DFT-r2SCAN gives As2 Rb2 Zr1 (space group Ibam) (remark: without LO-TO splitting) an ω_max(Γ) of 291 cm⁻¹.
DFT-r2SCAN predicts that Br1 O2 Ta1 (space group P4/mmm) (remark: without LO-TO splitting) has an ω_max(Γ) of 972 cm⁻¹.
r2SCAN+U predicts that Mo2 O11 V2 (space group Pmn2_1) (remark: without LO-TO splitting) has an ω_max(Γ) of 1017 cm⁻¹.
r2SCANh gives Bi3AlO6 (space group Cmc21) (remark: without LO-TO splitting) an ω_max(Γ) of 767 cm⁻¹.
DFT-r2SCAN predicts that pyrope (Mg3Al2Si3O12) (remark: without LO-TO splitting) has an ω_max(Γ) of 1068 cm⁻¹.
DFT-r2SCAN gives As2 F7 Hf1 Pr3 (space group P6_3/mmc) (remark: without LO-TO splitting) an ω_max(Γ) of 476 cm⁻¹.
DFT-HSE06 predicts that La2CdZnTi2O9 (space group P21/c) (remark: without LO-TO splitting) has an ω_max(Γ) of 761 cm⁻¹.
DFT-r2SCAN predicts that KNa2Pb3Mg3In3Se12 (space group Imma) (remark: without LO-TO splitting) has an ω_max(Γ) of 279 cm⁻¹.
DFT-r2SCAN predicts that Cs2 F1 H2 O6 P2 Sc1 (space group P-3m1) (remark: without LO-TO splitting) has an ω_max(Γ) of 2344 cm⁻¹.
HSEsol gives Ba1 O5 Pb4 (space group P4/n) (remark: without LO-TO splitting) an ω_max(Γ) of 499 cm⁻¹.
r2SCANh gives Nb1 O7 Sb3 (space group P-1) (remark: without LO-TO splitting) an ω_max(Γ) of 872 cm⁻¹.
DFT-r2SCAN gives Hf1 O16 Zr7 (space group I-4m2) (remark: without LO-TO splitting) an ω_max(Γ) of 717 cm⁻¹.
PBEsol+U predicts that Ca1 Cr1 O7 P2 (space group P-1) (remark: without LO-TO splitting) has an ω_max(Γ) of 1145 cm⁻¹.
HSEsol gives Cl6 Cu2 Ga2 Hg3 S2 (space group P-1) (remark: without LO-TO splitting) an ω_max(Γ) of 410 cm⁻¹.
DFT-r2SCAN gives Be1 F5 Na3 (space group I4/mcm) (remark: without LO-TO splitting) an ω_max(Γ) of 891 cm⁻¹.
HSEsol gives P2 S6 Sn2 (space group Cmc2_1) (remark: without LO-TO splitting) an ω_max(Γ) of 621 cm⁻¹.
r2SCANh gives CsRb2Hf3Ge3TaO16 (space group Cmc21) (remark: without LO-TO splitting) an ω_max(Γ) of 897 cm⁻¹.
r2SCAN+U gives Ca1 Fe3 Na4 O16 P4 (space group P-1) (remark: without LO-TO splitting) an ω_max(Γ) of 1123 cm⁻¹.
r2SCANh gives Au4 O8 Si1 (space group P-4m2) (remark: without LO-TO splitting) an ω_max(Γ) of 900 cm⁻¹.
In experiments on Al2O3 (corundum, R-3c), the highest zone-centre phonon is 751 cm⁻¹ (ceramic, Raman backscattering). DFT-r2SCAN gives Al2O3 (space group C2/m) (remark: without LO-TO splitting) an ω_max(Γ) of 1170 cm⁻¹.
DFT-r2SCAN predicts that Cs1 F8 Li2 Sc1 Tl2 (space group P-3m1) (remark: without LO-TO splitting) has an ω_max(Γ) of 562 cm⁻¹.
DFT-r2SCAN gives AlBO3 (space group C2/c) (remark: without LO-TO splitting) an ω_max(Γ) of 1444 cm⁻¹.
DFT-r2SCAN predicts that Mg3WN4 (space group Pmn21) (remark: without LO-TO splitting) has an ω_max(Γ) of 917 cm⁻¹.
DFT-r2SCAN predicts that Ba2 Mo1 O5 (space group Pna2_1) (remark: without LO-TO splitting) has an ω_max(Γ) of 823 cm⁻¹.